Calculations on Sb substituting for Si (next to 2 Ge, 1 Ir and 5 Ni) in IrNi3GeSi3 (Pm) (8.33% Sb) with PBEsol yield a cell length a of 5.284 Å, a cell parameter along the b axis of 3.410 Å, a c-axis length of 5.818 Å, an average nearest-neighbor distance at the 8-coordinate dopant site of 2.612 Å and an atomic volume change ΔΩ/Ω0 of 2.421 %.
With PBEsol, we obtain for the (100) surface of monoclinic NiCu5 (No. 12) (4.1 Å thick film) a surface energy per unit area of 1.71 J/m2.
With r2SCAN, we obtain for orthorhombic HfZr2TiS8 (No. 21) (remark: doubtful: it includes the strain energy of another functional's geometry) an E_form of -1.59 eV per atom.
Calculations on Br substituting for Se in HfZr2S5Se (P3m1) (1 in 4) with optB86b-vdW (remark: doubtful) yield a total magnetization of the cell of 0.288 μ_B and a largest single-site spin moment (m_max) of 0.041 μ_B.
With HSE06@PBE, we obtain for the (100) surface of orthorhombic ordered GaP0.4As0.6 (No. 44) (5.9 Å thick film) a calculated Eg^dir of 1.177 eV. When bulk GaP0.4As0.6 (alloy, F-43m) is measured, the band gap is 1.91 eV (300 K).
Calculations on the (111) surface of cubic Ag (No. 225) (12.0 Å thick film) with RPBE+D3 yield an average DOS within approximately ±0.2 eV of the Fermi level of 0.289 states/eV per atom.
With SevenNet-0 (machine-learned potential), we obtain for monoclinic CdTaVO6 (No. 8) a bulk elastic modulus of 99 GPa.
With PBE, we obtain for the (100) surface of orthorhombic HfO2 (No. 29) (5.2 Å thick film) (remark: doubtful: it includes the strain energy of another functional's geometry) a surface energy per unit area of 1.19 J/m2.